First-principles data

We ran DFT-PBEsol on the V_As^{0} defect in AsB2Nb5 (Fmmm, #69) (32 atoms per supercell) and found that its N(E) within ~0.4 eV of E_F is 0.492 states/eV per atom.
When In2La6NO (Fm-3m, #225) is calculated with OFR2, the N(E) within ~0.4 eV of E_F is 0.572 states/eV per atom.
We ran TASK on AlGa2Ni2 (11-20) (P-3m1, #164) (t_film = 6.0 Å) and found that its N(E) within ~0.2 eV of E_F is 0.409 states/eV per atom.
When bismuth tungsten oxide (C2/m, #12) is calculated with DFT (LDA) (remark: doubtful: it includes the strain energy of another functional's geometry), the formation enthalpy is -2.0 eV per atom. Measurements on Bi2WO6 (Pca21) find a formation enthalpy of -1441 kJ/mol, or -1.659 eV/atom (oxide-melt solution calorimetry).
We ran r2SCAN+D3(BJ) on the P_S defect (site 1 of 8) in Hf2NbS8Zr (P3m1, #156) (1 of 24 replaced) and found that its N(E) within ~0.4 eV of E_F is 0.281 states/eV per atom.
When the Pb_Mg defect in cubic perovskite rubidium magnesium trichloride (1 of 7 replaced) is calculated with MACE-MPA-0 (machine-learned potential), the substitutional energy is 2.4 eV.
When the V_Zn^{0} defect in MgZn4 (C2/m, #12) (Zn-rich limit, 30-atom supercell) is calculated with N12 (remark: doubtful: it includes the strain energy of another functional's geometry), the E_form is 0.6 eV.
We ran DFT-PBEsol on As substituting for S in a sheet of TaS2 (1 in 24) and found that its workfunction is 5.2 eV.
When the Sn_Se^{0} defect (site 2 of 2) in CdSe6Sn5 (C2/m, #12) (36 atoms per supercell) is calculated with DFT-r2SCAN, the computed HOMO-LUMO energy gap ΔE_HL is 0.000 eV.
We ran DFT-HSE06 on the As_Ge defect (site 3 of 3) in Ge6Mn6Sc (P6/mmm, #191) (1 of 18 replaced) and found that its N(E) within ~0.4 eV of E_F is 0.408 states/eV per atom, its spin polarization near E_F is -33.91 %, its net spin magnetization integrated over the cell is 52.8 μ_B and its maximum spin magnetic moment on a single atom is 3.361 μ_B.
When the V_Pt^{0} defect (site 1 of 3) in Ca2GaPt4Zn3 (P-4m2, #115) (30 atoms per supercell) is calculated with HSE12s, the N(E) within ~0.4 eV of E_F is 0.292 states/eV per atom.
We ran DFT-r2SCAN on the Sb_Ga defect in 2H-gallium monosulfide (1 of 16 replaced) and found that its computed widest DOS gap near the Fermi level E_F is 1.031 eV and its computed HOMO-LUMO energy gap ΔE_HL is 1.031 eV. When undoped GaS (P63/mmc) is measured, the band gap is 2.4 eV (approximate).